Simulation summary

With DFT-PBE, we obtain for hexagonal close-packed Lu a V/N of 29.2 Å³/atom. Experimentally, Lu (P63/mmc) has a volume of 29.50 Å³/atom (diffraction). Calculations on vacancy-ordered double perovskite Cs₂TeCl₆ with SevenNet-l3i5 (machine-learned potential) yield a V/N of 35.2 Å³/atom. Experimentally, it has a volume of 31.65 Å³/atom (diffraction).